PdSeS (space group Pca21) by PET-MAD-S 1.6 (machine-learned potential) (remark: doubtful: it relaxed to a cell whose proportions differ from the given one's by over 8%) -> Voigt–Reuss–Hill shear modulus 19.21 GPa, E_VRH 47.66 GPa
monoclinic Pb6SeS5 (space group C2/m, No. 12) by PET-OMat-S (machine-learned potential) -> Voigt–Reuss–Hill shear modulus 25.34 GPa, E_VRH 64.83 GPa, Voigt-Reuss-Hill Poisson ratio ν_VRH 0.279, longitudinal wave velocity of the polycrystalline aggregate 3.333 km s⁻¹, polycrystalline shear wave velocity 1.845 km s⁻¹, elastic Debye temperature θ_D 202.6 K
ZnCdO2 (space group P4/mmm) by MACE-MPA-0 (machine-learned potential) -> Voigt–Reuss–Hill shear modulus 52.59 GPa, E_VRH 140.9 GPa, ΔE_mix vs. Fm-3m CdO and Fm-3m ZnO 99.75 meV/atom, Voigt-Reuss-Hill Poisson ratio ν_VRH 0.339, longitudinal wave velocity of the polycrystalline aggregate 5.473 km s⁻¹, polycrystalline shear wave velocity 2.698 km s⁻¹
rock-salt PbTe (space group Fm-3m) by PET-OMAD-S (machine-learned potential) -> Voigt–Reuss–Hill shear modulus 19.82 GPa, E_VRH 50.95 GPa, elastic stiffness constant C11 114.9 GPa, elastic stiffness constant C12 1.93 GPa, elastic stiffness constant C44 8.03 GPa, Voigt-Reuss-Hill Poisson ratio ν_VRH 0.285 [experimental value: shear modulus 21.1 GPa (300 K, ultrasonic pulse-echo), Young's modulus 56 GPa (cubic, polycrystal, 293 K), C11 107.95 GPa (single crystal, 303.2 K), C12 7.7 GPa (single crystal, 298 K, adiabatic), C44 13.22 GPa (altaite, 298 K), Poisson's ratio 0.256 (isotropic average of measured elastic constants)]
In2PAs (space group Pmn21) by r2SCAN meta-GGA -> Voigt–Reuss–Hill shear modulus 31.06 GPa, E_VRH 79.98 GPa, Voigt-Reuss-Hill Poisson ratio ν_VRH 0.287, Vickers hardness (empirical model) 4.691 GPa, longitudinal wave velocity of the polycrystalline aggregate 4.498 km s⁻¹, polycrystalline shear wave velocity 2.457 km s⁻¹
CuAu-I-type GaSb0.5As0.5 by GGA-PBEsol -> Voigt–Reuss–Hill shear modulus 35.40 GPa, E_VRH 88.47 GPa, ΔE_mix vs. F-43m GaAs and F-43m GaSb 31.21 meV/atom, Voigt-Reuss-Hill Poisson ratio ν_VRH 0.249, longitudinal wave velocity of the polycrystalline aggregate 4.406 km s⁻¹, polycrystalline shear wave velocity 2.546 km s⁻¹
monoclinic ordered Ta0.25Nb0.75P (space group Cm, No. 8) by PET-OMat-S (machine-learned potential) -> Voigt–Reuss–Hill shear modulus 110.2 GPa, E_VRH 277.0 GPa, Voigt-Reuss-Hill Poisson ratio ν_VRH 0.256
monoclinic Hf4AgZnGa6 (space group C2/m, No. 12) by PET-OMAD-S (machine-learned potential) -> Voigt–Reuss–Hill shear modulus 71.04 GPa, E_VRH 177.9 GPa, highest Gamma-point phonon wavenumber of the calculated cell 304.8 cm^-1